Calculated properties

TiNiTl [P-62m, No. 189] by optB86b-vdW → density of states within about 0.2 eV of the Fermi level 0.677 states/eV per atom, spin polarisation near the Fermi level 30.02 %, largest spin moment on one atom 0.282 μB
AlBAs2 [P-3m1, No. 164] by r²SCAN+rVV10 → density of states within about 0.2 eV of the Fermi level 0.319 states/eV per atom
potassium hexachlorotantalate(IV) [Fm-3m, No. 225], uniaxial [110] strain of +3%, laterally clamped by DFT (r2SCAN) → density of states within about 0.2 eV of the Fermi level 0.865 states/eV per atom, energy relative to the unstrained cell 1.669 meV/atom, uniaxial stress, positive in tension 0.755 GPa
Ti2TaPd3Ge3 [Amm2, No. 38] by DFT-LDA → density of states within about 0.2 eV of the Fermi level 0.507 states/eV per atom
PdTaNbSe6, atomically thin sheet, under an in-plane biaxial strain of +2.4% by DFT-LDA → density of states within about 0.2 eV of the Fermi level 0.185 states/eV per atom, energy relative to the unstrained cell 10.84 meV/atom, mean in-plane stress, positive in tension 2.090 N/m
W3GeSi5 [Cm, No. 8], (001) in-plane biaxial strain of +3.6% by revTPSS → density of states within about 0.2 eV of the Fermi level 0.177 states/eV per atom
Co2HfSi2 [I4/mmm, No. 139], (001) in-plane biaxial strain of +2.4% by PW91 → density of states within about 0.2 eV of the Fermi level 0.631 states/eV per atom
L12 Cu3Ag [Pm-3m, No. 221], (001) in-plane biaxial strain of +1% by DFT (r2SCAN) → density of states within about 0.2 eV of the Fermi level 0.268 states/eV per atom, energy relative to the unstrained cell 0.780 meV/atom, mean in-plane stress, positive in tension 1.119 GPa
InGaNAs [R3m, No. 160], uniaxial [11-20] strain of +3% by PBE+D3(BJ) → density of states within about 0.2 eV of the Fermi level 0.284 states/eV per atom
ZrCr3N4 [Cmmm, No. 65] by DFT (PBE) (remark: doubtful) → density of states within about 0.2 eV of the Fermi level 0.383 states/eV per atom, spin polarisation near the Fermi level 29.17 %
Al2NAs [P-4m2] by DFT (PBE) → density of states within about 0.2 eV of the Fermi level 0.246 states/eV per atom, mean Fermi velocity 5.181 10⁵ m/s
BaNi2PbSi [I4mm, No. 107] by DFT (PBEsol) → density of states within about 0.2 eV of the Fermi level 0.664 states/eV per atom
Hf2Ti3N5 [R-3m, No. 166] by DFT (PBEsol) (remark: doubtful) → density of states within about 0.2 eV of the Fermi level 0.393 states/eV per atom
RuCoSi2 [P2_1, No. 4], (001) in-plane biaxial strain of -4.5% by DFT (PBE) → density of states within about 0.2 eV of the Fermi level 0.686 states/eV per atom
KSbO2S [P4mm, No. 99], +2.25% [001]/[110] shear strain by DFT (PBE) (remark: doubtful) → density of states within about 0.2 eV of the Fermi level 0.299 states/eV per atom
Bi2CSe [Cm, No. 8], constrained to the Bi2CTe lattice by DFT (PBEsol) → density of states within about 0.2 eV of the Fermi level 0.160 states/eV per atom, mean Fermi velocity 3.640 10⁵ m/s
Co2PtNi [Pmmm, No. 47] by DFT (PBEsol) → density of states within about 0.2 eV of the Fermi level 1.101 states/eV per atom, mean Fermi velocity 2.877 10⁵ m/s, spin polarisation near the Fermi level -70.17 %, largest spin moment on one atom 1.780 μB
BaPt5 [P6/mmm, No. 191], (0001) in-plane biaxial strain of -0.75% by DFT (PBEsol) → density of states within about 0.2 eV of the Fermi level 0.627 states/eV per atom
ZrNb2MoN4 [Cm, No. 8], (100) in-plane biaxial strain of +3% by RPBE → density of states within about 0.2 eV of the Fermi level 0.295 states/eV per atom
ZrTi2N3 [P-3m1, No. 164], pressure: 2.5 GPa by PW91 → density of states within about 0.2 eV of the Fermi level 0.356 states/eV per atom
NbAg [P4/mmm, No. 123], (001) in-plane biaxial strain of +3% by DFT (PBEsol) → density of states within about 0.2 eV of the Fermi level 0.963 states/eV per atom, mean Fermi velocity 5.220 10⁵ m/s, energy relative to the unstrained cell 13.65 meV/atom, mean in-plane stress, positive in tension 3.935 GPa
Heusler NbRu2Al by AM05 → density of states within about 0.2 eV of the Fermi level 0.082 states/eV per atom
Co3Pd2Ni2 [R3m, No. 160], (0001) in-plane biaxial strain of +0.8% by DFT (PBE) → density of states within about 0.2 eV of the Fermi level 1.333 states/eV per atom, spin polarisation near the Fermi level -73.35 %, largest spin moment on one atom 1.869 μB, energy relative to the unstrained cell 1.909 meV/atom, mean in-plane stress, positive in tension 2.938 GPa
NiAs-type scandium monotelluride by DFT (PBE) → density of states within about 0.2 eV of the Fermi level 0.840 states/eV per atom, mean Fermi velocity 2.913 10⁵ m/s
cubic vanadium(IV) carbide, pressure: 10 GPa by optB88-vdW → density of states within about 0.2 eV of the Fermi level 0.561 states/eV per atom, mean Fermi velocity 4.660 10⁵ m/s
Ga2Al2N3Sb [Pm, No. 6] by DFT (r2SCAN) → density of states within about 0.2 eV of the Fermi level 0.140 states/eV per atom
Pd4GeSi [P-6m2] by PW91 → density of states within about 0.2 eV of the Fermi level 0.510 states/eV per atom
SrNaIn2 [Fm-3m, No. 225], uniaxial [110] strain of -0.8% by DFT (PBE) → density of states within about 0.2 eV of the Fermi level 0.532 states/eV per atom, mean Fermi velocity 7.888 10⁵ m/s, energy relative to the unstrained cell 0.080 meV/atom, uniaxial stress, positive in tension -0.171 GPa
β-tin germanium by PW91 → density of states within about 0.2 eV of the Fermi level 0.414 states/eV per atom, mean Fermi velocity 13.18 10⁵ m/s
BiFeO3 [Pm-3m] by LAK → density of states within about 0.2 eV of the Fermi level 0.197 states/eV per atom, spin polarisation near the Fermi level 4.92 %, largest spin moment on one atom 4.196 μB [expt.: BiFeO3 (rhombohedrally distorted perovskite, R3c): ordered moment 4.11 μB (single crystal, for Fe)]
trichromium silicide [Fm-3m, No. 225] by DFT (PBE) (remark: doubtful) → density of states within about 0.2 eV of the Fermi level 0.724 states/eV per atom, mean Fermi velocity 2.549 10⁵ m/s, spin polarisation near the Fermi level -32.34 %, largest spin moment on one atom 1.275 μB
LaB2C2 [P4/mbm, No. 127], (001) in-plane biaxial strain of +2% by DFT-LDA → density of states within about 0.2 eV of the Fermi level 0.215 states/eV per atom